Computed values

With PET-OMat-S (machine-learned potential), we obtain for Al₄P₃As (P4̄m2) (remark: without LO-TO splitting) a top optical phonon of 454 cm-1.
With HSE12, we obtain for GaAl₅N₅P (P3m1) (+1% biaxial strain in the (0001) plane) a theoretical band gap of 0.0 eV.
Calculations on AlB2-type yttrium diboride (P6/mmm) with r²SCAN yield an elastic constant C33 of 356.1 GPa, an elastic constant C44 of 166.1 GPa, a Poisson's ratio (Hill average) of 0.143, a longitudinal speed of sound in a polycrystal of 8.640 km/s, a transverse speed of sound in a polycrystal of 5.578 km/s and an elastic Debye temperature of 792.9 K.
With r²SCAN, we obtain for CsGeSe₃ (P1̄) an energy of formation of -0.7 eV/atom.
With r²SCAN, we obtain for TaAlSeCl4 (C2) (remark: doubtful) a mean electronic relative permittivity of 5.091 and a long-wavelength refractive index (mean over directions) of 2.256.
With HSE12s, we obtain for ZrIr₂Zn (P4/mmm) (-0.75% biaxial strain in the (110) plane) a density of states within about 0.2 eV of the Fermi level of 0.145 states/eV per atom, an energy relative to the unstrained cell of 2.247 meV/atom and a mean in-plane stress, positive in tension of -3.247 GPa.
With PET-OMAD-S (machine-learned potential), we obtain for Ca₃YLu₂Rh₆ (Cmmm) a bulk modulus of 88 GPa.
With HSE03, we obtain for HfZrPtSe₃STe₂ (Cm) a theoretical band gap of 0.6 eV.
Calculations on Ti₃Si₅C₈ (P3m1) with PET-MAD-S 1.6 (machine-learned potential) yield a bulk modulus of 186 GPa.
With r²SCAN, we obtain for RuCo₂Ga₃ (P4/mmm) a lowest optical phonon at the zone centre (negative if imaginary) of 109.3 cm⁻¹.
Calculations on L12 Ni₃In (+2% uniaxial strain along [110]) with r²SCAN yield a lowest optical phonon at the zone centre (negative if imaginary) of 129.1 cm⁻¹.
Calculations on Ba₂TcH₇ (Cm) (+4.5% shear strain between [001] and [010]) with GGA-PBEsol (remark: doubtful: the cell may not be fully relaxed; without LO-TO splitting) yield a top optical phonon of 1939 cm-1.
With LDA, we obtain for rock-salt lead selenide (+2.25% shear strain between [110] and [001]) (remark: without LO-TO splitting) a top optical phonon of 68 cm-1. When unstrained PbSe (NaCl type, Fm-3m) is measured, the zone-centre TO phonon is 44 cm⁻¹ (77 K).
With r²SCAN, we obtain for Ba₂MgAs₂ (Cmc2₁) (remark: without LO-TO splitting) a top optical phonon of 250 cm-1.
With GGA-PBEsol, we obtain for LaY₂In (P4/mmm) a volume of 29 Å³/atom.
Calculations on Ba₄AsP₁₁ (P1) with LDA (remark: doubtful) yield a hole mass (harmonic mean over directions) of 1.016 m_e.
With r²SCAN, we obtain for LaNi4Ge (Cmmm) a volume of 15 Å³/atom.
Calculations on Ti₃Ge (Cmcm) with AM05 (remark: doubtful: it includes the strain energy of another functional's geometry) yield an energy of formation of -0.5 eV/atom.
Calculations on HfAl₇ (Fm3̄m) (on the lattice of HfGa7) with r²SCAN yield an electron-phonon coupling constant λ of 0.668 and an electrons' mean free path at 300 K of 6.279 nm.
Calculations on Cs₂AgAuTe₂ (P6̄m2) (-1% uniaxial strain along [0001]) with GGA-PBEsol yield an energy relative to the unstrained cell of 0.348 meV/atom and a uniaxial stress, positive in tension of -0.314 GPa.
Calculations on Sc₃Pt₂In (P4/mmm) with vdW-DF-C09 yield a density of states within about 0.2 eV of the Fermi level of 0.692 states/eV per atom.
Calculations on beta-indium monoselenide (P6₃/mmc) (-1% uniaxial strain along [1-100]) with DD-r²SCANH yield a theoretical band gap of 1.7 eV. As measured, unstrained InSe (P63/mmc) has a band gap of 1.34 eV (single crystal, 17 K, optical absorption edge).
With r²SCAN+rVV10, we obtain for HPbSeCl (C2/m) (-1.5% biaxial strain in the (001) plane) (remark: without LO-TO splitting) a top optical phonon of 2387 cm-1.
With r²SCAN, we obtain for KNbSe₂ (P6₃/mmc) a lowest optical phonon at the zone centre (negative if imaginary) of 40.52 cm⁻¹, a mean lattice thermal conductivity at 300 K of 7.469 W/(m K), a lattice thermal conductivity across the c axis at 300 K of 8.894 W/(m K), a lattice thermal conductivity along the c axis at 300 K of 4.619 W/(m K) and a mean lattice thermal conductivity at 300 K with a single isotope of each element of 7.707 W/(m K).
Calculations on AgIrS2 (R-3m) with MACE-MPA-0+D3(BJ) (machine-learned potential) yield an elastic constant C11 of 133.6 GPa, an elastic constant C12 of 75.50 GPa, an elastic constant C13 of 60.13 GPa, an elastic constant C33 of 81.69 GPa and an elastic constant C44 of -24.05 GPa.
Calculations on BaSrSn₄As₄ (P2/m) (on the lattice of BaSrGe4As4) with r²SCAN+rVV10 yield a mean distance to the nearest neighbour of 2.752 Å and a mean distance from the Sn site to its 3 nearest neighbours of 2.688 Å.
Calculations on FrBaF₃ (R3c) with r²SCAN+SOC yield a volume of 25 Å³/atom.
With TASK, we obtain for Mg₂SeTe (R3̄m) a theoretical band gap of 2.5 eV.
With GGA-PBEsol, we obtain for In₄NP₂As (Pm) a bulk modulus of 72 GPa.
Calculations on ZnAl₃ (Cmmm) with HSE yield a lowest optical phonon at the zone centre (negative if imaginary) of 89.54 cm⁻¹.
Calculations on LiTaO₂ (P6₃/mmc) with PET-OMat-S+D3(BJ) (machine-learned potential) yield a bulk modulus of 158 GPa.
With r²SCAN+SOC, we obtain for NbS (I41md) a density of states within about 0.2 eV of the Fermi level of 0.545 states/eV per atom and a mean Fermi velocity of 4.686 10⁵ m/s.